{"compound": "monoclinic Ga4SnS7", "space_group": "Pc", "system": "biaxially strained by -1% in the (001) plane", "method": "r²SCAN", "lattice constant a [Å]": 7.230, "lattice constant b [Å]": 6.345, "lattice constant c [Å]": 12.54, "density [g/cm³]": 3.738, "mean distance to the nearest neighbour [Å]": 2.289, "shortest distance from Ga to its first shell of neighbours [Å]": 2.222, "lab value": "Ga4SnS7 (Pc): a = 7.269, b = 6.361, c = 12.408 Å (293 K, X-ray diffraction, on the paper's own axes); unstrained Ga4SnS7 (monoclinic, Pc): density 3.757 g/cm³ (calculated from X-ray cell)"}